Computed values

SnSi3CGe3 [Amm2]; MACE-MPA-0 (machine-learned potential); shear modulus (VRH average) 26.35 GPa; Hill Young's modulus EH 69.98 GPa; VRH Poisson's ratio 0.328; hardness (Vickers, empirical estimate) 3.979 GPa; longitudinal wave velocity of the polycrystalline aggregate 4.799 km/s; polycrystalline transverse sound velocity 2.429 km/s
delafossite PtCoO2, (11-20) face, 4.2 Å film; PBEsol; E_surf 1.91 J/m2
Ba2MoWO8 [I-4]; r2SCAN (remark: doubtful); me* 2.32 m₀
Al2PAs [R3m], (11-20) surface, 9.9 Å film; PBEsol; ionization potential 5.50 eV
K4NaCl5 [I4/m], (001) face, 9.2 Å film; PBEsol; E_surf 0.13 J/m2
Al4In2P2As3Sb [Cm]; PBE; calculated Eg 0.81 eV
CsYO2 [P6_3/mmc], neutral interstitial O, 32-atom cell, from the pure elements; MACE-MPA-0 (machine-learned potential); formation energy 0.36 eV
Ti4Al2CN [P-3m1], Ga substitutional on Al, 12.5% Ga; optB88-vdW; density of electronic states g(E) within roughly 0.4 eV on either side of the Fermi level 0.423 states/eV per atom
cubic BN, (110) face, 8.9 Å film; HSE06; calculated Eg 3.72 eV; vs lab value: bulk BN (zinc blende, F-43m): band gap = 6.2 eV (soft x-ray emission spectroscopy)
MnP-type PdSi [Pnma], (100) face, 5.5 Å film; PBEsol; E_vac − EF 5.03 eV
LaAlGe, (110)-oriented film, about 8 Å thick; PBEsol; calculated Eg 0.00 eV
OsRuB4 [Pmm2]; PBEsol; density of electronic states g(E) within roughly 0.2 eV on either side of the Fermi level 0.213 states/eV per atom; shear modulus (VRH average) 178.2 GPa; Hill Young's modulus EH 450.2 GPa
Mo6IrPt [Pm-3]; WC; density of electronic states g(E) within roughly 0.4 eV on either side of the Fermi level 1.096 states/eV per atom
hafnon (HfSiO4), Ta substitutional on Hf, 1 in 6; MACE-MPA-0 (machine-learned potential); substitution energy 2.62 eV
CdZn2Te3 [P3m1], (11-20) surface, 8.9 Å film; PBEsol; calculated Eg 1.59 eV
Cd3ZnS2Se2 [Cm], (010) surface, 10.4 Å film; LDA; EA 4.59 eV
γ-AlH3; HSE06; calculated maximum bandgap in the neighbourhood of the Fermi energy 4.347 eV; calculated electronic gap between occupied and empty levels 4.347 eV; vs lab value: AlH3 (R-3c): optical gap = 3.72 eV (powder, UV-vis diffuse reflectance absorption edge)
Fe3PtNi2 [C2/m], (100) face, 11.5 Å film; MACE-MPA-0 (machine-learned potential); E_surf 2.31 J/m2
L12-ordered Au3Ag, Mg substitutional on Ag, 1 in 8; r2SCAN; a-axis lattice constant 4.118 angstrom; doped-site bond distance d_avg, averaged over the 12 nearest neighbours 2.891 angstrom; ΔV_atom/V_atom -0.135 %
NiCu2Li [P4/mmm]; LDA; density of electronic states g(E) within roughly 0.4 eV on either side of the Fermi level 0.447 states/eV per atom
Li8SO3 [Pm-3m]; r2SCAN; largest normal-mode wavenumber at the simulation cell's Brillouin-zone center 749.0 cm^-1
rock-salt HfN [Fm-3m]; PW91; density of electronic states g(E) within roughly 0.4 eV on either side of the Fermi level 0.300 states/eV per atom
Zn5S4Se [I-4], neutral Se-on-S antisite, 30-atom cell; PBE; mean outward displacement of first-shell atoms from the defect site 0.089 angstrom; maximum atomic displacement in the host lattice 0.092 angstrom
Ag2CuSn [Pmmn], (100) face, 4.7 Å film; PBE (remark: doubtful); density of electronic states g(E) within roughly 0.2 eV on either side of the Fermi level 0.406 states/eV per atom